{"compound": "ZrAgIn2", "space_group": "P4/mmm", "method": "DFT-r2SCAN", "unit-cell parameter a [Å]": 4.435, "unit-cell parameter c [Å]": 4.223, "density [g/cm3]": 8.571, "mean distance to the closest neighbouring atom [Å]": 3.062}
{"compound": "ZnSiN2", "space_group": "#122", "system": "+3% (110) biaxial strain", "method": "DFT-HSE06", "unit-cell parameter a [Å]": 4.479, "unit-cell parameter c [Å]": 8.537, "density [g/cm3]": 4.716, "mean distance to the closest neighbouring atom [Å]": 1.831, "minimum first-shell coordination distance d_min of Si [Å]": 1.759, "maximum distance from Si to its first-shell neighbors [Å]": 1.773}
{"compound": "LuCoIrGe2", "space_group": "#119", "method": "DFT-r2SCAN", "unit-cell parameter a [Å]": 3.992, "unit-cell parameter c [Å]": 10.16, "density [g/cm3]": 11.71, "mean distance to the closest neighbouring atom [Å]": 2.525, "minimum first-shell coordination distance d_min of Co [Å]": 2.386, "maximum distance from Co to its first-shell neighbors [Å]": 2.386}
{"compound": "θ-Al2O3", "system": "+2% (001) biaxial strain", "method": "DFT-r2SCAN", "unit-cell parameter a [Å]": 12.04, "b-axis lattice constant [Å]": 2.968, "unit-cell parameter c [Å]": 5.576, "density [g/cm3]": 3.507, "mean distance to the closest neighbouring atom [Å]": 1.795, "minimum first-shell coordination distance d_min of Al [Å]": 1.755, "lab value": "Al2O3 (C2/m): a = 11.795, b = 2.91, c = 5.621 Å (powder, diffraction structure refinement, on the paper's own axes); unstrained Al2O3 (θ, C2/m): density 3.56 g/cm³ (293 K)"}
{"compound": "Na2PdH4", "space_group": "I4/mmm", "method": "DFT-HSE06", "unit-cell parameter a [Å]": 5.316, "unit-cell parameter c [Å]": 6.539, "density [g/cm3]": 2.811, "mean distance to the closest neighbouring atom [Å]": 1.887}
{"compound": "Ta2WGeSi5", "space_group": "C2", "method": "DFT-r2SCAN", "unit-cell parameter a [Å]": 4.743, "b-axis lattice constant [Å]": 8.308, "unit-cell parameter c [Å]": 6.543, "density [g/cm3]": 9.774, "mean distance to the closest neighbouring atom [Å]": 2.553, "lattice angle β of the conventional cell [°]": 90.15}
{"compound": "CoMn3Ni4", "space_group": "#123", "system": "uniaxial strain ε = +2.4% along [110]", "method": "DFT-PBEsol", "remark": "not the ground state", "unit-cell parameter a [Å]": 2.441, "unit-cell parameter c [Å]": 14.21, "density [g/cm3]": 9.002, "mean distance to the closest neighbouring atom [Å]": 2.441, "minimum first-shell coordination distance d_min of Mn [Å]": 2.441, "maximum distance from Mn to its first-shell neighbors [Å]": 2.502}
{"compound": "In4HgSeTe2", "space_group": "P2/m", "system": "at 4 GPa", "method": "DFT-r2SCAN", "unit-cell parameter a [Å]": 7.087, "b-axis lattice constant [Å]": 4.181, "unit-cell parameter c [Å]": 7.468, "density [g/cm3]": 7.877, "mean distance to the closest neighbouring atom [Å]": 2.911, "minimum first-shell coordination distance d_min of Se [Å]": 2.860}